DFT results

Experimentally, MoB2 (R-3m) has a bulk modulus of 314 GPa (powder, synchrotron XRD in diamond anvil cell to 24.1 GPa). We ran PBEsol on MoB2 (space group Pmmn, orthorhombic) and found that its bulk modulus is 299 GPa.

When YCu2Ga3 (space group P6/mmm, hexagonal) is calculated with PBEsol, the elastic constant C33 is 201.2 GPa, the elastic constant C44 is 65.22 GPa, the Drude plasma energy (mean over directions) is 5.040 eV, the Drude plasma energy (in the basal plane) is 5.092 eV, the Drude plasma energy (along c) is 4.934 eV and the resistivity times mean free path, ρλ (mean over directions) is 14.84 10⁻¹⁶ Ω m².

When In2GaAsBi2 (space group Cm) is calculated with WC, the density of states within about 0.2 eV of the Fermi level is 0.411 states/eV per atom.

We ran PBEsol on ordered LaAs0.75Sb0.25 (space group Cmmm, orthorhombic) and found that its formation energy is -1.4 eV per atom.

We ran r2SCAN+SOC on MoTi2Al (space group Fm-3m) and found that its density of states within about 0.2 eV of the Fermi level is 0.658 states/eV per atom.

We ran PBEsol on ordered Ga0.5Al1.5NAs (space group P3m1, trigonal) (cell parameters taken from GaAl3N2P2) and found that its density of states within about 0.2 eV of the Fermi level is 0.086 states/eV per atom.

When SrPdSn3 (space group I4mm, tetragonal) is calculated with HSE06, the density of states within about 0.2 eV of the Fermi level is 0.268 states/eV per atom.

We ran r²SCAN on Ti3LiAl2 (space group Cmmm, orthorhombic) (cell parameters taken from Ti3ZnAl2) and found that its electron-phonon coupling constant λ is 0.445 and its electrons' mean free path at 300 K is 3.405 nm.

When Hf3Ti3Mo2WCu3 (space group Imm2, orthorhombic) is calculated with PBEsol, the longitudinal speed of sound in a polycrystal is 4.790 km/s, the transverse speed of sound in a polycrystal is 2.410 km/s and the elastic Debye temperature is 320.3 K.

We ran r²SCAN on ordered Cd0.2Zn0.8Se0.8Te0.2 (space group Imm2, orthorhombic) (pressurized to 2 GPa) (remark: without LO-TO splitting) and found that its highest zone-center phonon frequency is 236 cm⁻¹.

We ran r2SCAN+SOC on Sc3PdAg2 (space group P4/mmm, tetragonal) and found that its calculated band gap is 0.0 eV.

When YInSc2Al2N6 (space group Cm, monoclinic) (sheared by +4.5% between the [001] and [010] axes) is calculated with r²SCAN, the energy relative to the unstrained cell is 11.93 meV/atom and the shear stress is 7.616 GPa.

We ran HSE06 on Sc2ZnC (space group P63/mmc, hexagonal) and found that its calculated band gap is 0.0 eV.

When CaPt3Ga4 (space group P4/mmm, tetragonal) (cell parameters taken from SrPt3Ga4) is calculated with PBEsol, the density of states within about 0.2 eV of the Fermi level is 0.432 states/eV per atom.

We ran LDA on Cu2CrS4 (space group I-42m, tetragonal) (pressurized to 8 GPa) and found that its lowest optical phonon at the zone centre (negative if imaginary) is 88.19 cm⁻¹.

We ran r²SCAN on Sc2PC (space group R-3m, rhombohedral) (cell parameters taken from Sc2PO) and found that its mean distance to the nearest neighbour is 2.393 Å and its mean distance from the C site to its 6 nearest neighbours is 2.333 Å.

We ran rSCAN on NbIrPb (space group F-43m, cubic) and found that its formation energy is -0.3 eV per atom.

We ran r²SCAN on W2SiC (space group Imm2) (remark: without LO-TO splitting) and found that its highest zone-center phonon frequency is 506 cm⁻¹.

We ran r2SCAN+D3(BJ) on ilmenite-type ZnGeO3 and found that its volume is 10 Å³ per atom.

When Cd4Al2PNO4 (space group Cm, monoclinic) is calculated with TASK, the hole mass (harmonic mean over directions) is 0.943 m_e.

We ran PBEsol on Sr3VPO8 (space group R3m, rhombohedral) (pressurized to 5 GPa) and found that its volume is 13 Å³ per atom.

We ran MACE-MPA-0 (machine-learned potential) on ZrCu4Sn (space group F-43m, cubic) and found that its volume is 15 Å³ per atom.

When ordered Sc0.25In0.25Al0.5N (space group R-3m, rhombohedral) (pressurized to 2.5 GPa) is calculated with r²SCAN, the lowest optical phonon at the zone centre (negative if imaginary) is 122.6 cm⁻¹ and the lattice thermal conductivity across the c axis at 300 K is 14.77 W/(m K).

We ran r²SCAN on TaV2Si6 (space group C222, orthorhombic) (cell parameters taken from TaNb2Si6) and found that its resistivity at 300 K is 60 μΩ cm.